1. NiPZr4 (#97): r2SCAN bulk modulus B_0 131 GPa
2. HfN5Y4 (#87): r²SCAN+rVV10 ρ 7.28 g cm⁻³, formation energy ΔE_cp relative to the most competing phases 13 meV atom⁻¹, cohesive energy E_c 6.85 eV/atom, total density of states (TDOS) at E_F 0.14 per eV per atom
3. Ba2O7Sb2 (#74): r2SCAN ρ 6.42 g cm⁻³, formation energy ΔE_cp relative to the most competing phases 19 meV atom⁻¹, cohesive energy E_c 4.88 eV/atom
4. NpPd8(101) slab (#139): r2SCAN surface formation energy 1.59 J m⁻²
5. Hf3Li4S8 (#166): r²SCAN+rVV10 ρ 4.59 g cm⁻³, formation energy ΔE_cp relative to the most competing phases 41 meV atom⁻¹, cohesive energy E_c 5.13 eV/atom
6. O5TaV (#62): HSE06 average volume per atom 16.3 Å3/atom; vs lab value: volume 16.19 Å³/atom (diffraction)
7. AsLaO3 (#11): r²SCAN+rVV10 conduction-band density of states effective mass 1.92 m_e, hole DOS mass 2.58 m_e, smallest vertical gap to the next band up among states near the conduction band edge 0.78 eV, lightest principal electron mass 0.98 m_e, m*_e along the heaviest axis 2.02 m_e, energy separation between the CBM and the opposite-spin conduction band edge 0.00 eV
8. MgTe5Zn4 (#82): r²SCAN+rVV10 ρ 5.26 g cm⁻³, formation energy ΔE_cp relative to the most competing phases 10 meV atom⁻¹, cohesive energy E_c 2.71 eV/atom
9. InAlN2 (Pmc21): r²SCAN, without spin-orbit coupling, over all directions electron effective mass 0.21 m_e
10. Co4CuTi3 (#123): r2SCAN (remark: the magnetic order is undecided) net magnetic moment μ 0.20 μB per atom
11. pyrochlore cadmium pyrotantalate: HSE06 calculated smallest direct band-gap energy E_g,dir 4.11 eV, calculated band-gap energy (incl. SOC) 3.64 eV, ρ 8.27 g cm⁻³, formation energy ΔE_cp relative to the most competing phases -24 meV atom⁻¹; vs lab value: band gap 3.35 eV
12. Br4GaIn (#13): derived from a search for surface states (r²SCAN+rVV10) (remark: may differ on a face or cut of like energy) surface-to-bulk band gap ratio (semilocal DFT) 100 %